DFT results

formula	symmetry	case	experiment	functional	remark	result
(100) CsPaO3 surface	Pm-3m, No. 221	-	-	r²SCAN	-	valence band maximum below the vacuum level 4.15 eV
ordered In0.75Al0.25As	I-42m, No. 121	-	-	r²SCAN	-	incompressibility 62 GPa
MoSi2-type Zr2Pd	-	neutral vacancy on the Pd sublattice, Pd-rich chemical potentials	-	r²SCAN	-	ΔEf 2.21 eV
ZnGaPS	R3m, No. 160	-	-	QSGW with the vertex	-	fundamental gap from vertex-corrected quasiparticle self-consistent GW 3.10 eV; minimum direct band gap from QSGW with vertex corrections 3.15 eV
La24MgTi7O48	Cm	-	-	HSE	-	theoretical electronic band gap 1.30 eV
(310) antiperovskite Y3SnC surface	-	-	-	r²SCAN	-	specific surface energy 1.34 J/m^2
Sc2Zr3Ge4	P21/c	(30-2) surface	-	GGA-PBEsol	-	electron work function 3.76 eV
monoclinic yttrium oxytungstate	-	-	Y2WO6 (P21/m): density = 6630 kg/m³, or 6.63 g/cm³	r²SCAN	-	density 6.79 g/cm3; decomposition energy (negative if stable) -50 meV per atom; E_coh 7.02 eV/atom
La4CoBr5	C2/m, No. 12	-	-	r²SCAN	-	shear modulus 11 GPa; elastic modulus 27 GPa
ZnIn2SnN4	Pmn21, No. 31	-	-	r²SCAN	-	formation enthalpy -0.09 eV/atom
(010) Cs3(SeH)Se surface	P21/c, No. 14	-	-	r2SCAN+rVV10	-	specific surface energy 0.21 J/m^2
(10-14) Ca3Ag2Al7 surface	R-3m, No. 166	-	-	r²SCAN	-	electron work function 3.37 eV
(211) ordered V3Ge0.5Si0.5 surface	Pm-3, No. 200	-	-	GGA-PBEsol	-	specific surface energy 2.64 J/m^2
Sc5Te	P4/mmm	-	-	r2SCAN+rVV10	the magnetic order is undecided	net spin moment 0.05 μB/atom
Ta3Ru3Pt2	Pmmm, No. 47	-	-	r²SCAN	-	incompressibility 278 GPa
La4Au	C2/m, No. 12	-	-	GGA-PBEsol	-	mean formation energy of a set of vacancies 0.89 eV
NiHg7As8P8	P1, No. 1	-	-	r2SCAN+rVV10	-	shear modulus 14 GPa; elastic modulus 36 GPa
Ti2Fe3Ge	P63/mmc, No. 194	-	-	r²SCAN	-	net spin moment 0.69 μB/atom
Hf3B3C	Cmcm, No. 63	-	-	r²SCAN	-	net spin moment 0.00 μB/atom
Ge2Te3	P-31m, No. 162	-	-	optB86b-vdW	-	theoretical electronic band gap 0.00 eV
LaAsP4	P21/m, No. 11	-	-	HSE	-	theoretical direct gap Eg^dir 1.45 eV; theoretical Eg^SOC 0.61 eV
(332) Ta4NiB surface	P4/mcc, No. 124	spin-restricted	-	r²SCAN	-	electron work function 4.39 eV
Ti5TaC3	C2/m	(010) surface	-	the study of a molecule's splitting in DFT (r2SCAN, on a path from the gas that only a learned potential relaxed)	on (010)	DFT-r2SCAN reaction barrier for H2 dissociation starting from the free molecule and clean surface 0 eV
Zn2GaPN4	Pmn21, No. 31	-	-	r²SCAN	-	formation enthalpy -0.58 eV/atom
NdTeSe2	Cmcm, No. 63	-	-	optB86b-vdW	-	density 6.69 g/cm3; decomposition energy (negative if stable) 22 meV per atom; electronic density of states at the Fermi level N(EF) 0.18 per eV per atom
(100) rock-salt titanium(III) nitride surface	Fm-3m, No. 225	-	-	RPBE	on (100), next to N and Ti	DFT-RPBE H2 dissociation barrier starting from the gas-phase molecule 1.041 eV; DFT-RPBE transition state energy for dissociative chemisorption of H2 1.04 eV; E_ads(dissociated H2, adjacent fragments, RPBE) 0.97 eV
ZrPdAl2	Cmcm	(130) surface	-	r²SCAN	-	electron work function 4.06 eV
WZ indium monophosphide	-	substitutional vanadium on the In site	-	the study of a defect (r2SCAN, against HSE06's band edges)	-	ΔHf of the defect at EF = E_VBM + Eg/2 in its most favorable growth limit 1.45 eV
(001) SnC6P2H18Cl4 surface	P21/c, No. 14	-	-	r²SCAN	-	specific surface energy 0.05 J/m^2
Sc4CP2	Pbam, No. 55	-	-	r²SCAN	the magnetic order is undecided	net spin moment 0.17 μB/atom
SrCu2GeS4	P3221, No. 154	-	SrCu2GeS4 (trigonal): band gap = 2.8 eV	HSE	-	theoretical direct gap Eg^dir 2.51 eV; theoretical Eg^SOC 2.39 eV
Zr5Sn3	P63/mcm, No. 193	-	formation enthalpy = -569.6 kJ/mol (direct synthesis calorimetry)	DFT-LDA	-	formation enthalpy -0.64 eV/atom